DFT results

Crystal & Space group & observed & Functional & Remark & Result \\
\hline
L10 PtFe & P4/mmm & volume 13.80 Å³/atom (diffraction) & r2SCAN+rVV10 & not the ground state & volume 13.8 Å³/atom \\
Mo3NbAl2N2 & P3m1 & - & rSCAN & - & density of states within about 0.2 eV of the Fermi level 0.735 states/eV per atom \\